Computed values

| crystal | method | K_0 [GPa] | experiment |
|---|---|---|---|
| rock-salt ScN | DFT (LDA) | 226 | bulk modulus = 221 GPa (powder, synchrotron XRD in a diamond anvil cell to 53.9 GPa) |